Simulation summary

[hybrid DFT (HSE06)] orthorhombic AuKRbAs (110) [Ama2], 4.9-Å-thick slab: theoretical bandgap = 0.60 eV
[HISS] monoclinic Hf2TaS4TeSe [Cm]: theoretical bandgap = 0.00 eV
[N12-SX] HCdOF, thin film exposing the (010) face, slab thickness of about 11 Å, indexed in the ordered cell, F atoms nearest the surface replaced with Cl: theoretical bandgap = 3.59 eV
[revTPSS] tetragonal WTa7 [P-4m2]: theoretical bandgap = 0.00 eV
[hybrid DFT (HSE06)] Ni2Pt, thin film exposing the (010) face, ~11 Å thick, outermost Ni replaced by Co: theoretical bandgap = 0.00 eV
[HISS] orthorhombic MoTa2Zr2C5 (010) [Imm2], 4.5-Å-thick slab: theoretical bandgap = 0.00 eV
[hybrid DFT (HSE06)] tetragonal Mg2Sr3 (101) [P4/mmm], 12.3-Å-thick slab: theoretical bandgap = 0.00 eV
[HSEsol] tetragonal TaTiMg (110) [P4/nmm], 6.9-Å-thick slab: theoretical bandgap = 0.00 eV
[DFT (r2SCAN)] orthorhombic Al8Ir2W (001) [Immm], 11.0-Å-thick slab: theoretical bandgap = 0.00 eV
[HISS] tetragonal CrV8 [I4/mmm]: theoretical bandgap = 0.00 eV
[DFT (PBEsol)] hexagonal NbCaB4 (11-20) [P6/mmm], 7.7-Å-thick slab: theoretical bandgap = 0.00 eV
[hybrid DFT (HSE06)] tetragonal ZnYMgCa [P4mm]: theoretical bandgap = 0.00 eV
[HISS] monoclinic V6PdPtGe4 [Pm]: theoretical bandgap = 0.00 eV
[HSE12s+SOC] orthorhombic AlPtSc (001) [Pnma], 7.5-Å-thick slab: theoretical bandgap = 0.00 eV
[hybrid DFT (HSE06)] Mg4AuZn3 [R-3m], (10-10) surface, 4.0 Å film: theoretical bandgap = 0.00 eV
[hybrid DFT (HSE06)] In4Ti5, thin film exposing the (110) face, ~7 Å thick, outermost In replaced by Sn: theoretical bandgap = 0.00 eV
[DFT (PBEsol)] hexagonal Ga3Cu3Rh (0001) [P6_3/m], 6.2-Å-thick slab: theoretical bandgap = 0.00 eV
[DFT (PBEsol)] orthorhombic Pb2SeTe [Pmmn]: theoretical bandgap = 0.32 eV [experimental value: PbSe0.5Te0.5 (alloy, Fm-3m): band gap = 0.3 eV (300 K, optical gap)]
[hybrid DFT (HSE06)] tetragonal ZnCu2La3 (110) [P4/mmm], 7.7-Å-thick slab: theoretical bandgap = 0.00 eV
[hybrid DFT (HSE06)] monoclinic PbCd5S6 [C2/m]: theoretical bandgap = 1.23 eV
[HSEsol] trigonal LuLi2KSb2 (11-20) [P-3m1], 6.9-Å-thick slab: theoretical bandgap = 1.50 eV
[hybrid DFT (HSE06)] orthorhombic NiMoP (001) [Pnma], 10.4-Å-thick slab: theoretical bandgap = 0.00 eV [experimental value: bulk NiMoP (Fe2P type, P-62m): band gap = 0 eV (a metal, no gap)]
[DFT (PBEsol)] hexagonal Al3CrLa2 (10-10) [P6_3/mmc], 9.9-Å-thick slab: theoretical bandgap = 0.00 eV
[DFT (PBEsol)] monoclinic Co5Ir2 (001) [C2/m], 16.8-Å-thick slab: theoretical bandgap = 0.00 eV
[HSE12s] rhombohedral ReCsCl6 (11-20) [R-3], 9.3-Å-thick slab: theoretical bandgap = 1.31 eV
[hybrid DFT (HSE06)] Pd2Zn3Al2 [C2/m]: theoretical bandgap = 0.00 eV
[hybrid DFT (HSE06)] tetragonal NiCoRu (100) [I4mm], 10.2-Å-thick slab: theoretical bandgap = 0.00 eV
[hybrid DFT (HSE06)] cubic lithium chloride [F-43m]: theoretical bandgap = 7.36 eV [experimental value: LiCl (rock salt, Fm-3m): band gap = 9.4 eV (mostly low-temperature values)]
[SCAN+rVV10] triclinic ZnAs2F12 [P-1], two-dimensional (2D) nanosheet, 2L: theoretical bandgap = 5.12 eV
[hybrid DFT (HSE06)] VCr5 [Cmmm], (010) surface, 18.0 Å film: theoretical bandgap = 0.00 eV
[DFT (r2SCAN)] orthorhombic In5Ge (010) [Cmmm], 8.2-Å-thick slab: theoretical bandgap = 0.00 eV
[HISS] strontium hexafluorotitanate, thin film exposing the (110) face, thickness ≈ 9 Å, indices referred to the ordered cell: theoretical bandgap = 6.26 eV